{"compound": "SrRuO3", "space_group": "I4/mcm", "system": "+0.8% biaxial strain in the (001) plane", "method": "MACE-MPA-0 (machine-learned potential)", "mean atomic volume [A^3/atom]": 12.6, "measured": "unstrained SrRuO3 (Pnma): volume 12.08 Å³/atom (diffraction)"}
{"compound": "ordered YGa0.5Al0.5N2", "space_group": "P3m1", "method": "HSEsol", "calculated direct gap Eg,dir [eV]": 2.486}
{"compound": "Hf2P", "space_group": "P-62m", "method": "DFT-PBE", "DOS near EF (about ±0.2 eV) [states/eV per atom]": 0.684}
{"compound": "PdNiB2", "space_group": "Pmn21", "system": "on the lattice of FeNiB2", "method": "AM05", "DOS near EF (about ±0.2 eV) [states/eV per atom]": 0.331}
{"compound": "Hf3SnS8", "space_group": "P2/m", "method": "PBE+D3(BJ)", "density ρ [g/cm^3]": 5.748, "⟨dNN⟩ [Å]": 2.534, "lattice constant a [Å]": 8.509, "lattice constant b [Å]": 3.613, "c-axis length [Å]": 8.588, "lattice parameter β (conventional cell) [degrees]": 94.76}
{"compound": "rutile germania", "space_group": "P42/mnm", "system": "+2.25% biaxial strain in the (110) plane", "method": "DFT-PBE", "elastic strain energy [meV/atom]": 16.86, "avg. in-plane stress (+ = tension) [GPa]": 11.82}
{"compound": "baddeleyite (zirconium dioxide)", "method": "DFT-PBE", "remark": "doubtful", "harmonic average of the effective mass of holes over crystal directions [mₑ]": 2.570}
{"compound": "Hg2Mg3S4Se", "space_group": "R3m", "method": "DFT-PBEsol", "density ρ [g/cm^3]": 4.638, "⟨dNN⟩ [Å]": 2.493, "lattice constant a [Å]": 4.116, "c-axis length [Å]": 49.87, "avg. NN distance at the Mg site (4 neighbors) [Å]": 2.481}